crystal & space group & system & experiment & method & remark & result \\
\hline
Pd2Ta5 & I4/mmm & +2.4% biaxial strain in the (001) plane & - & r2SCAN meta-GGA & - & cell length a 3.364 Å; cell length c 21.53 Å; ρ_calc 15.24 g/cm3; mean NN distance 2.792 Å; shortest Pd nearest-neighbour distance 2.739 Å; first-shell Pd bond distance (max.) 3.364 Å \\
HgCs2ClBr3 & Immm & - & - & r2SCAN+rVV10+SOC & - & hole conductivity effective mass (directional harmonic mean) 0.563 m_e \\
NiPtTi2Ge2 & R3m & -2% uniaxial strain along [0001] & - & DFT (PBEsol) & - & min. optical phonon freq. at Γ (imag. as negative) 107.5 cm-1 \\
Al5CuTi4 & P-6m2 & - & - & MS-PBEl & - & density of states within about 0.2 eV of the Fermi energy 0.907 states/eV per atom \\
cubic lithium antimonide & - & - & volume = 17.64 Å³/atom (diffraction) & MACE-MPA-0 (machine-learned potential) & - & volume 17.6 Å^3/atom \\
InSb2AlP3As & Amm2 & - & - & HLE17 & - & density of states within about 0.4 eV of the Fermi energy 0.410 states/eV per atom \\
ScKGeBr3Cl3 & P1 & - & - & PET-MAD-S 1.6 (machine-learned potential) & - & E_form -1.78 eV atom⁻¹ \\
BiAuCaSr & F-43m & - & - & DFT (PBEsol) & - & E_form -0.83 eV atom⁻¹ \\
TiZrHf2N4 & Pmmm & - & - & PBEsol+DMFT & - & maximum dynamically screened moment of a d shell in the paramagnetic state 0.147 Bohr magnetons; instantaneous d-shell moment (maximum over sites) 1.443 Bohr magnetons; quasiparticle mass enhancement factor m*/m_b 1.111 \\
NiSiO3 (nickel metasilicate) & R-3 & -2.25% uniaxial strain along [0001], other dimensions held & - & DD-RSH-CAM & - & calculated bandgap 8.01 eV \\
GaPtGe & F-43m & - & - & HISS & - & volume 17.4 Å^3/atom \\
SrZnO2 (strontium zinc oxide) & Cmcm & - & - & SevenNet-l3i5+D3(BJ) (machine-learned potential) & - & min. optical phonon freq. at Γ (imag. as negative) -38.45 cm-1 \\
SiGe4C & Cm & - & - & DFT (PBEsol) & - & bulk modulus K 94 GPa \\
Mn2Sr2OSe2F2 & I4/mmm & at 12 GPa & - & DFT-LDA & - & magnetic moment 0.88 Bohr magnetons per atom \\
CdHf2C & R-3m & - & - & r2SCAN meta-GGA & - & density of states within about 0.2 eV of the Fermi energy 0.412 states/eV per atom \\
TlSe-type GaInTe2 & I4/mcm & +2% biaxial strain in the (110) plane & - & DFT-LDA & doubtful & min. optical phonon freq. at Γ (imag. as negative) -41.87 cm-1 \\
IrNaTe2 & P-3m1 & - & - & r2SCAN meta-GGA & - & hole conductivity effective mass (directional harmonic mean) 0.577 m_e \\
Ag2B2SeTe3 & C2 & +3% biaxial strain in the (001) plane & - & r2SCAN meta-GGA & - & total (electronic + ionic) dielectric constant 11.8 \\
NbZnF6 & P312 & at 20 GPa & - & WC & - & calculated bandgap 0.00 eV \\
MgKAsCl6 & P312 & - & - & r2SCAN meta-GGA & - & min. optical phonon freq. at Γ (imag. as negative) 56.93 cm-1; ε_∞ (isotropic average) 3.042; direction-averaged n(0) 1.744; n_e − n_o -0.156 \\
Al2CaTe4 & I422 & on the lattice of SrAl2Te4 & - & r2SCAN meta-GGA & - & mean NN distance 2.769 Å; avg. NN distance at the Ca site (8 neighbors) 3.539 Å \\
ZnCd3Mg2S6 & C222 & - & - & r2SCAN meta-GGA & - & E_form -1.13 eV atom⁻¹ \\
Mo4NbAl & P-3m1 & - & - & HSEsol & without LO-TO splitting & maximum zone-center phonon frequency (no LO-TO splitting) 394 cm-1 \\
HfWSSe3 & P3m1 & - & - & r2SCAN+rVV10 & - & min. optical phonon freq. at Γ (imag. as negative) 19.44 cm-1 \\
Pt2Cu3 & R-3m & - & - & DFT (PBEsol) & - & density of states within about 0.2 eV of the Fermi energy 0.371 states/eV per atom; isotropic shear modulus μ (Hill approximation) 82.87 GPa; E_Hill 220.5 GPa; elastic tensor component C11 375.5 GPa; elastic tensor component C12 151.8 GPa; elastic tensor component C13 142.1 GPa \\
AlGaBAs3 & P3m1 & - & - & DFT (PBEsol) & - & volume 19.6 Å^3/atom \\
Li3BrICl & Cc & -1.5% biaxial strain in the (100) plane & - & r2SCAN meta-GGA & - & cell length a 7.321 Å; unit-cell parameter b 12.32 Å; cell length c 7.117 Å; ρ_calc 2.880 g/cm3; mean NN distance 2.459 Å; shortest Li nearest-neighbour distance 2.372 Å \\
Hg4CdSe4Te & Imm2 & - & - & MACE-MPA-0 (machine-learned potential) & - & min. optical phonon freq. at Γ (imag. as negative) 19.69 cm-1 \\
Ca3Sb2S4Te2 & R-3m & +1.5% biaxial strain in the (0001) plane & - & MACE-MPA-0+D3(BJ) (machine-learned potential) & - & E_strain 3.141 meV atom⁻¹; average in-plane normal stress (+ tensile, − compressive) 1.274 GPa \\
CoIrV & P63/mmc & - & - & r2SCAN meta-GGA & - & cell length a 4.039 Å; cell length c 5.222 Å; ρ_calc 13.60 g/cm3; mean NN distance 2.425 Å; shortest V nearest-neighbour distance 2.332 Å; first-shell V bond distance (max.) 2.672 Å \\
Ag2K6IBr3 & C2 & - & - & DFT (PBEsol) & - & isotropic shear modulus μ (Hill approximation) 6.14 GPa; E_Hill 15.76 GPa; Poisson's ratio from the Hill-averaged bulk and shear moduli 0.283; isotropic aggregate V_P 2.618 km s⁻¹; polycrystalline transverse sound velocity 1.439 km s⁻¹ \\
ZnSrGeS4 & I-4 & - & ZnSrGeS4 (orthorhombic, Fdd2): band gap = 3.63 eV & DFT (PBEsol) & - & calculated minimum direct band gap 2.026 eV \\